Within r2SCAN+rVV10, RuNi3Sb3 (#14) is found to have a magnetization M of 0.0 μ_B/atom. Within r2SCAN+rVV10, V2NbLaSe5 (#4) is found to have a magnetization M of 0.0 μ_B/atom. Within r2SCAN+rVV10, IrAl2O6 (#162) is found to have a formation energy from the elements of -1.9 eV per atom. Within r2SCAN, Cr8InCd3AsS15 (#6) is found to have a maximum atomic magnetic moment μ_max of 2.83 μB, a net magnetization of 0.51 T and an energy gain of the FM state over the most stable alternative spin configuration of 8 meV per magnetic atom. Within r2SCAN+D4, GeSb4Te4 (P-3m1) is found to have a compression modulus of 31 GPa. Within r2SCAN+U, Li2V2P6O18·14H2O (#1) is found to have a compression modulus of 30 GPa. Within r2SCAN, Th3SiPON (#160) is found to have a compression modulus of 118 GPa. Within r2SCAN, In2Ca2SrN4 (#11) is found to have a maximum atomic magnetic moment μ_max of 0.25 μB, a net magnetization of 0.00 T, a modulus of the electron spin polarization P(E_F) of 0.00 % and an energy gain of the FM state over the most stable alternative spin configuration of -41 meV per magnetic atom. AlB (#204) was studied in r2SCAN, where its atomic volume equals 15 A^3/atom. V4SrO9 (#85) was studied in r2SCAN+U (remark: the magnetic order is undecided), where its magnetization M equals 0.0 μ_B/atom. TiAgO2 (#194) was studied in r2SCAN+U, where its atomic volume equals 15 A^3/atom. MnGeS3 (#81) was studied in r2SCAN+rVV10, where its maximum atomic magnetic moment μ_max equals 4.10 μB, its net magnetization equals 0.00 T and its energy gain of the FM state over the most stable alternative spin configuration equals -123 meV per magnetic atom. V2Sr2O5 (#40) was studied in r2SCAN+U (remark: not an altermagnet, but too close in energy to one to be ranked), where its spin polarisation of the current along its most favourable direction equals 0.00 %, its maximum altermagnetic spin splitting equals 0.00 eV and its average altermagnetic (AM) splitting of opposite-spin bands equals 0.000 eV. AlMgGeN3 (#4) was studied in r2SCAN, where its formation energy from the elements equals -1.0 eV per atom. MnRbAs (#129) was studied in r2SCAN+rVV10, where its maximum atomic magnetic moment μ_max equals 4.09 μB, its net magnetization equals 0.00 T and its energy gain of the FM state over the most stable alternative spin configuration equals -354 meV per magnetic atom. In experiments on it, the ordered moment is 4.05 μB (powder, for Mn, 10.6 K, neutron diffraction). Sb5B24O2N22Br6F (#1) was studied in r2SCAN+rVV10, where its formation energy from the elements equals -1.3 eV per atom.